With r²SCAN+D4, we obtain for C10H6N2O4 (P-1, no. 2) (pressure: 3 GPa) a computed smallest direct gap of 2.055 eV.

Calculations on Tl3AsSe3 (R3m) (+2.25% uniaxial strain along [1-100]) with GW (G0W0 from PBEsol) yield a computed smallest direct gap of 0.926 eV. Measurements on unstrained Tl3AsSe3 (R3m) find a band gap of 1.3 eV.

Calculations on Pb2SnSiP4 (I-4) with DFT-HSE06 yield a computed smallest direct gap of 0.820 eV.

With DFT (LDA), we obtain for Hg3BeS4 (P-43m, no. 215) a computed smallest direct gap of 0.430 eV.

With HSE06@PBE, we obtain for cubic K2SnCl6 (Fm-3m) (+2% biaxial strain in the (001) plane, other dimensions held) a computed smallest direct gap of 3.824 eV.

With RS-DDH, we obtain for digallium pentatelluride (I4/m, no. 87) (+2.25% shear deformation between [001] and [100]) a computed smallest direct gap of 1.527 eV. In experiments on Ga2Te5 (I4/m), the smallest direct gap is 1.36 eV (film, optical absorption corrected for scattering).

With DFT-HSE06, we obtain for Ge6SSe4Te (Cm) (at 4.5 GPa) a computed smallest direct gap of 0.393 eV.

Calculations on copper(I) vanadate (P-3m1, no. 164) (constrained to the Cu3PO4 lattice) with rev-vdW-DF2 yield a computed smallest direct gap of 1.001 eV. In the lab, Cu3VO4 (I-42m) shows an optical gap of 1.17 eV (roughly, at an unstated temperature, by diffuse reflectance, on a powder).